When Mo7W5 [P2/m] (-2% (001) biaxial strain) is calculated with DFT-PBEsol (remark: doubtful), the density of states within about 0.4 eV of the Fermi level is 0.556 states/eV per atom.
We ran r²SCAN+rVV10 on HfNbSeTe3 [Pm] and found that its calculated band gap is 0.00 eV.
When Cd2Pb2Se5Sn [I4/mmm] (at p = 4 GPa) is calculated with DFT (r2SCAN), the calculated band gap is 0.00 eV.
When delafossite CuO2Sc [R-3m] (+3% (11-20) biaxial strain) is calculated with hybrid DFT (HSE06), the volume is 13.4 Å³/atom. Experiment gives unstrained CuO2Sc (R-3m) a volume of 12.75 Å³/atom (diffraction).
We ran PET-OMat-S (machine-learned potential) on Fe5Ga [P4/mmm] and found that its volume is 11.9 Å³/atom.
When hexagonal zinc telluride [P63mc] is calculated with Stillinger-Weber (force field), the bulk modulus is 51 GPa. When ZnTe (cubic ZnS type, F-43m) is measured, the bulk modulus is 51 GPa (mean cation polyhedral modulus, equals crystal's by symmetry).
We ran DFT (r2SCAN) on Ag3Ti [Fm-3m] and found that its formation energy is 0.13 eV/atom.
We ran r²SCAN+SOC on As2In3Sb [Immm] (+3% equibiaxial strain in (001), other strain components zero) and found that its density of states within about 0.2 eV of the Fermi level is 0.565 states/eV per atom.
We ran hybrid DFT (HSE06) on Al3AsInP2Sb [Cm] (+1% (100) biaxial strain) and found that its calculated smallest direct gap is 1.528 eV, its hole mass (harmonic mean over directions) is 0.249 m_e, its energy relative to the unstrained cell is 2.341 meV/atom and its mean in-plane stress, positive in tension is 1.535 GPa.
We ran DFT (r2SCAN) on Ag6SeO6 [R-3] (-2% biaxial strain in the (11-20) plane) and found that its volume is 13.5 Å³/atom.
We ran GFN1-xTB (tight binding) on In5AlP5Sb [Pmm2] (-2% uniaxial strain along [100]) and found that its volume is 26.3 Å³/atom.
When Nd2CuO4 (neodymium cuprate) [I4/mmm] (at p = 1.5 GPa) is calculated with DFT-PBEsol, the net magnetic moment is 0.80 μB/atom.
When NSiY3 [Pm-3m] (in the unit cell of Y3GeN) is calculated with hybrid DFT (HSE06), the calculated band gap is 0.00 eV.
When C10H4Br2N4S4 [P21/c] is calculated with HSE06+D3(BJ), the calculated smallest direct gap is 1.952 eV.
We ran DFT (LDA) on AlCoPtRh [Pmmm] (parallel magnetic moments) (remark: doubtful) and found that its largest spin moment on one atom is 0.833 μB.
When AlAsGaP [Pmm2] (+2.25% (100) biaxial strain) is calculated with DFT (LDA), the calculated smallest direct gap is 1.129 eV.
When AsB3In2N4 [Imm2] (+4.5% (001) biaxial strain) is calculated with rev-vdW-DF2, the volume is 12.4 Å³/atom.
When ErTiSi [P4/nmm] (+1.6% biaxial strain in the (110) plane) is calculated with MACE-MPA-0 (machine-learned potential), the volume is 20.3 Å³/atom.
When bcc phosphorus is calculated with r²SCAN+D3(BJ), the volume is 13.9 Å³/atom. Experimentally, P (Cmce) has a volume of 19.03 Å³/atom (293 K, diffraction).
We ran SCAN on Mg8SeTe7 [Pmm2] (+4.5% uniaxial strain along [010], other dimensions held) and found that its hole mass (harmonic mean over directions) is 0.492 m_e, its energy relative to the unstrained cell is 12.01 meV/atom and its uniaxial stress, positive in tension is 2.595 GPa.
When AsLa2Mg2Sb2 [I4/mmm] is calculated with DFT-PBEsol, the elastic constant C33 is 113.9 GPa, the elastic constant C44 is 21.10 GPa, the Poisson's ratio (Hill average) is 0.251, the longitudinal speed of sound in a polycrystal is 4.228 km/s, the transverse speed of sound in a polycrystal is 2.439 km/s and the elastic Debye temperature is 265.3 K.
We ran DFT (r2SCAN) on C2Cr2MoNb [Pm] and found that its density is 7.645 g/cm³, its mean distance to the nearest neighbour is 2.026 Å, its lattice constant a is 4.624 Å, its lattice constant b is 2.944 Å, its lattice constant c is 5.077 Å and its β of the conventional cell is 95.15 °.
When MoNb2O8 [Cmm2] (+1% (001) biaxial strain) is calculated with DFT (r2SCAN) (remark: doubtful: two programs disagree under PBEsol), the energy relative to the unstrained cell is 3.914 meV/atom.
When Al5CoRh4 [P4/mmm] is calculated with r²SCAN+rVV10, the volume is 12.8 Å³/atom.
When Au2InPd7Sn2 [Cm] is calculated with SCAN+rVV10 (remark: doubtful: it includes the strain energy of another functional's geometry), the formation energy is -0.34 eV/atom.
We ran TASK on Hg2Mg2SeTe3 [P3m1] and found that its calculated band gap is 0.64 eV.
When InOSc2 [R-3m] (at p = 3 GPa) is calculated with DFT-PBEsol, the calculated band gap is 0.00 eV.
When BaTiSe3 (barium titanium selenide) [P63/mmc] (+1% strain applied along the [0001] axis) is calculated with rMS-RPBEl, the calculated band gap is 0.00 eV. In experiments on unstrained BaTiSe3 (P63/mmc), the band gap is 0.2 eV (polarised FTIR transmission).
We ran DD-RSH-CAM on BiFS [P63mc] (in the unit cell of BiSeF) and found that its calculated band gap is 2.59 eV.
We ran hybrid DFT (HSE06) on O5Ti4 [I4/m] (+1% (001) biaxial strain) and found that its calculated band gap is 0.00 eV.
We ran RPA@r²SCAN on Se6Ta2W [P-6m2] and found that its formation energy is -0.79 eV/atom.
We ran SOGGA11 on CrCu4SeTe3 [Cm] and found that its density of states within about 0.2 eV of the Fermi level is 0.462 states/eV per atom, its spin polarisation near the Fermi level is 89.93 % and its largest spin moment on one atom is 2.439 μB.